formula & symmetry & system & method & remark & result & measured \\
\hline
GeSb2Te4 & R3m & Al substituting for Ge, 1 in 4 & PET-OMat-S (machine-learned potential) & doubtful: it includes the strain energy of another functional's geometry & ΔE_sub -0.29 eV & - \\
HfTi3N4 & R-3m & C substituting for N (next to 3 Hf and 3 Ti), 1 in 16 & r²SCAN & - & cell length a 3.065 angstrom; lattice parameter c 29.81 angstrom; mean distance between the dopant and its 6 nearest neighbours 2.168 angstrom; volume change per atom 0.451 % & - \\
LaSbTe & P4/nmm & Bi_Sb defect, 1 in 8 & PBE & - & cell length a 4.434 angstrom; lattice parameter c 9.680 angstrom; mean distance between the dopant and its 8 nearest neighbours 3.339 angstrom; volume change per atom 0.610 % & - \\
In2Ga4SeS5 & Cm & sheet, 1 layer & PBEsol+D3(BJ) & doubtful & IP 6.02 eV & - \\
(100)-oriented ordered Hg0.2Zn0.8Se0.8Te0.2 surface & Imm2 & 4.2 Å film & PBE & - & electron affinity 3.80 eV & - \\
MnTe2 & Pa-3 & - & PBE & - & net magnetization 1.04 μ_B/atom & - \\
ordered InSe0.75S0.25 & Cm & 2D sheet, 2 layers & PBE+D3(BJ) & doubtful & IP 5.66 eV & - \\
MgO4Sn3 & Amm2 & 2D sheet, 1 layer & HSE06@PBE & doubtful & electron affinity 2.48 eV & - \\
Ga5Pd & I4/mcm & In_Pd defect, 1 in 4 & r²SCAN & doubtful & density of states within about 0.4 eV of the Fermi energy 0.272 states/eV per atom & - \\
(11-20)-oriented MnS2Zn surface & P3m1 & 3.8 Å film & LDA & not the ground state; doubtful: it includes the strain energy of another functional's geometry & surface energy per unit area 0.55 J/m2 & - \\
Li4Zn4As3P & P-43m & - & PBE & - & harmonic mean of the directional hole effective masses 0.136 mₑ; Voigt–Reuss–Hill shear modulus 42.77 GPa; Young's modulus (Voigt–Reuss–Hill average) 102.4 GPa; Γ-point frequency of the computational cell's topmost phonon branch 367.3 cm⁻¹; mixing enthalpy with respect to F-43m LiZnP and F-43m LiZnAs 3.880 meV atom⁻¹; Poisson's ratio (Voigt–Reuss–Hill average) 0.197 & - \\
W2Si3C5 & R3m & B substituting for Si (site 2 of 3), 1 in 12 & PBEsol & - & cell length a 3.078 angstrom; lattice parameter c 40.37 angstrom; mean distance between the dopant and its 4 nearest neighbours 1.737 angstrom; volume change per atom -1.662 % & - \\
Nb3Se8V & P3m1 & Vac_Nb^{0} defect (site 1 of 3), 36-atom cell & PBE+D3(BJ) & - & density of states within about 0.4 eV of the Fermi energy 0.656 states/eV per atom; spin polarisation of the electronic states near the Fermi level -6.27 %; total magnetic moment per cell 2.596 μB; largest on-site spin moment 0.766 μB & - \\
RuNiGe2 & P21 & - & optB86b-vdW & doubtful: it includes the strain energy of another functional's geometry & formation energy -0.27 eV atom⁻¹ & - \\
TiNbO4 & P-421m & - & PBE & without LO-TO splitting & ω_max(Γ) 631 cm⁻¹ & - \\
AlPb3 & Pm-3m & - & LAK & - & Voigt–Reuss–Hill shear modulus 6.67 GPa; Young's modulus (Voigt–Reuss–Hill average) 18.78 GPa; Γ-point frequency of the computational cell's topmost phonon branch 60.46 cm⁻¹; Poisson's ratio (Voigt–Reuss–Hill average) 0.408; speed of sound (longitudinal, polycrystalline) 2.231 km/s; transverse sound velocity vt of the polycrystalline aggregate 0.878 km/s & - \\
(110)-oriented zinc-blende CdS surface & - & 10.5 Å film & SCAN & doubtful: it includes the strain energy of another functional's geometry & surface energy per unit area 0.47 J/m2 & - \\
ScAlN2 & R-3m & Zn substituting for Al, 1 in 8 & MACE-MPA-0+D3(BJ) (machine-learned potential) & - & ΔE_sub 3.50 eV & - \\
Rb2PdAgF6 & I4/mmm & (100) surface, 9.2 Å film & PET-MAD-S 1.6 (machine-learned potential) & - & surface energy per unit area 0.46 J/m2 & - \\
AlAs & Pa-3 & (001) surface, 3.5 Å film & GLLB-SC & - & calculated band gap 3.56 eV & bulk AlAs (zinc blende, F-43m): band gap 2.15 eV (300 K, indirect) \\
HfO3TeZr & - & V_Hf^{0} defect in a sheet, 24-atom cell & PBEsol & doubtful & work function Φ 5.22 eV & - \\
CrCuS2 & R3m & Sn_Cr defect, 1 in 7 & r²SCAN & - & calculated largest eigenvalue gap in the neighborhood of the Fermi level 0.417 eV; calculated highest occupied to lowest unoccupied eigenvalue gap 0.000 eV & CrCuS2 (R3m): band gap 0.83 eV (nanostructure, UV-vis-NIR absorption) \\
HfSnO4 & Cmmm & (010) surface, 6.8 Å film & PBE & - & IP 7.63 eV & - \\
(001)-oriented Al5Ni surface & P2/m & 19.7 Å film & r²SCAN & doubtful: the cells may differ in a second way, such as a distortion that only some of them made, so their differences needn't come from the stated change & surface energy per unit area 0.89 J/m2 & - \\